{"formula": "Al₅AsSb₄", "sg": "R3m", "case": "at 1 GPa", "xc": "r2SCAN", "remark": "without LO-TO splitting", "highest zone-center phonon frequency [cm-1]": 367}
{"formula": "CaF2", "sg": "P42/mnm", "experiment": "CaF2 (fluorite, Fm-3m): highest zone-centre phonon = 320 cm⁻¹ (Raman spectroscopy)", "xc": "r2SCAN", "remark": "without LO-TO splitting", "highest zone-center phonon frequency [cm-1]": 435}
{"formula": "AsGaS₄", "sg": "I-4", "case": "lattice fixed to that of InAsS₄", "xc": "r2SCAN+D4", "remark": "without LO-TO splitting", "highest zone-center phonon frequency [cm-1]": 396}
{"formula": "Ga₂PtRh₃", "sg": "P2/m", "case": "biaxially strained by +3% in the (001) plane, cell otherwise fixed", "xc": "PBEsol", "remark": "without LO-TO splitting", "highest zone-center phonon frequency [cm-1]": 223}
{"formula": "PdPtW", "sg": "Cmcm", "case": "biaxially strained by +3.6% in the (100) plane, cell otherwise fixed", "xc": "r2SCAN", "remark": "without LO-TO splitting", "highest zone-center phonon frequency [cm-1]": 190}
{"formula": "InN₄ScY₂", "sg": "P4/mmm", "xc": "LDA", "remark": "without LO-TO splitting", "highest zone-center phonon frequency [cm-1]": 503}
{"formula": "GaBr2I", "sg": "P63/mmc", "case": "-0.5% biaxial strain in the (11-20) plane", "xc": "r2SCAN", "remark": "without LO-TO splitting", "highest zone-center phonon frequency [cm-1]": 199}
{"formula": "GeTe2", "sg": "P41212", "xc": "PET-MAD-S 1.6 (machine-learned potential)", "remark": "without LO-TO splitting", "highest zone-center phonon frequency [cm-1]": 249}
{"formula": "WMoN", "sg": "P4/nmm", "case": "on the lattice of VMoN", "xc": "HSE06", "remark": "without LO-TO splitting", "highest zone-center phonon frequency [cm-1]": 667}
{"formula": "CoTi₂", "sg": "I4/mcm", "case": "lattice fixed to that of Zr₂Co", "xc": "PET-OMat-S (machine-learned potential)", "remark": "without LO-TO splitting", "highest zone-center phonon frequency [cm-1]": 193}
{"formula": "Hf2Sn", "sg": "I4/mmm", "xc": "PET-OMat-S (machine-learned potential)", "remark": "without LO-TO splitting", "highest zone-center phonon frequency [cm-1]": 147}
{"formula": "FeO₃Pb", "sg": "Pm-3m", "xc": "MACE-MPA-0 (machine-learned potential)", "remark": "without LO-TO splitting", "highest zone-center phonon frequency [cm-1]": 468}
{"formula": "AlGa₃N₃Sb", "sg": "Cm", "xc": "r2SCAN", "remark": "without LO-TO splitting", "highest zone-center phonon frequency [cm-1]": 604}
{"formula": "Cs4Cu4Te3Se", "sg": "Cm", "case": "-4.5% uniaxial strain along [100], other dimensions held", "xc": "r2SCAN", "remark": "without LO-TO splitting", "highest zone-center phonon frequency [cm-1]": 307}
{"formula": "AuCaGa₆", "sg": "P4/mmm", "xc": "MACE-MPA-0 (machine-learned potential)", "remark": "without LO-TO splitting", "highest zone-center phonon frequency [cm-1]": 219}
{"formula": "Cs₃Po₂S₂Ta", "sg": "Fmm2", "xc": "PBEsol", "remark": "without LO-TO splitting", "highest zone-center phonon frequency [cm-1]": 433}